First-principles data

Task: estimate the r2SCAN result for Ca₃SiO (Imma) ((010) biaxial strain, ε = -4.5%).
Answer: cell length a 6.351 angstrom, lattice parameter b 9.604 angstrom, lattice parameter c 6.375 angstrom, mass density 2.807 g cm⁻³, nearest-neighbor distance averaged over all atoms 2.440 angstrom and shortest Si nearest-neighbour distance 3.023 angstrom
Experimentally, Ca3SiO (Imma) has a = 6.67, b = 9.43, c = 6.67 Å (powder X-ray diffraction, on the paper's own axes).

Task: estimate the r2SCAN result for InGaPAs (Pmm2).
Answer: cell length a 4.073 angstrom, lattice parameter b 4.082 angstrom, lattice parameter c 17.45 angstrom, mass density 4.988 g cm⁻³ and nearest-neighbor distance averaged over all atoms 2.467 angstrom